Computed values

## Li2CdSnBr6 (R3)
PET-OMat-S (machine-learned potential) results
ΔEf: -1.22 eV/atom

## alpha-anhydrous magnesium chloride (R-3m), [1-100]–[11-20] shear strain: +1.8%
rVV10 results
strain energy: 0.595 meV per atom
tangential stress: 0.474 GPa

## KNa2ZnH5 (Immm), (001) biaxial strain, ε = -1.5%
DFT-r2SCAN results
volume: 12.6 Å³/atom

## PbO (Pnma)
rev-vdW-DF2 results
remark: without LO-TO splitting
highest phonon wavenumber at q = 0 (without LO–TO splitting): 507 cm⁻¹

## TaNbMo8 (Cmmm), -1% biaxial strain in the (001) plane
r²SCAN+SOC results
D(E) averaged from about 0.2 eV below to about 0.2 eV above EF: 0.437 states/eV per atom
strain energy: 4.118 meV per atom
mean in-plane stress (negative in compression): -4.173 GPa

## YScIn2N4 (P4mm), uniaxial [001] strain of -3%, laterally clamped
DFT-HSE06 results
calculated band gap Eg: 1.46 eV

## ScZr2 (I4/mmm)
DFT-r2SCAN results
remark: doubtful
phonon-limited in-plane resistivity ρab at room temperature: 120.3 μΩ-cm
ρph(300 K) along c: 141.7 μΩ-cm
λe-ph: 2.013
electronic MFP λe (T = 300 K): 1.042 nm

## TaW2Ga (P4/mmm)
WC results
D(E) averaged from about 0.2 eV below to about 0.2 eV above EF: 0.701 states/eV per atom
mean Fermi velocity ⟨vF⟩: 3.566 10⁵ m/s

## Ba3SrBi2In2S10 (Cm)
DFT-PBEsol results
εs: 23.2

## L21 TaNi2Ga
N12 results
volume: 12.9 Å³/atom
measured: volume = 13.05 Å³/atom (diffraction)

## Zn5SSe4 (R3m)
r²SCAN-L results
ΔEf: -0.82 eV/atom

## Ir2Zn3 (P-3m1)
DFT-HSE06 results
remark: doubtful
D(E) averaged from about 0.2 eV below to about 0.2 eV above EF: 0.299 states/eV per atom

## Sr2Au4ZnAgAl4 (C2/m), at 2 GPa
DFT-r2SCAN results
D(E) averaged from about 0.4 eV below to about 0.4 eV above EF: 0.301 states/eV per atom

## BaMgIn2Ge (Imm2)
HSE12s results
calculated band gap Eg: 0.00 eV

## YLuV2Se8 (I-4), biaxially strained by +1.5% in the (001) plane, cell otherwise fixed
DFT-PBEsol results
strain energy: 5.016 meV per atom
mean in-plane stress (negative in compression): 2.175 GPa

## beta-plumbic oxide, (100) biaxial strain, ε = +2.4%
vdW-DF3-opt1 results
remark: without LO-TO splitting
highest phonon wavenumber at q = 0 (without LO–TO splitting): 591 cm⁻¹
measured: unstrained PbO2 (P42/mnm): highest zone-centre phonon = 653 cm⁻¹ (Raman)

## tetragonal scheelite bismuth vanadium tetraoxide (I41/a)
SG4 results
volume: 12.6 Å³/atom
measured: BiVO4 (Pbcn): volume = 13.51 Å³/atom (diffraction)

## MgGaAlS3Te (P1)
PBEsol+D3 results
CBM effective mass: 0.42 mₑ

## Sc2AlGa (P4/mmm)
rev-vdW-DF2 results
D(E) averaged from about 0.2 eV below to about 0.2 eV above EF: 0.429 states/eV per atom
mean Fermi velocity ⟨vF⟩: 3.835 10⁵ m/s

## BePb3Sn2Te6 (C2/m)
DFT-PBEsol results
volume: 30.2 Å³/atom

## Ca3La2 (C2/m)
HISS results
volume: 42.8 Å³/atom

## LiNbS3 (Amm2)
DFT-HSE06 results
calculated Eg^dir: 1.632 eV

## AgZnSbO4 (I-4)
DFT-PBEsol results
volume: 16.5 Å³/atom

## Li2TaNbO6 (Amm2), (001) biaxial strain, ε = +1%
DFT-HSE06 results
calculated band gap Eg: 5.06 eV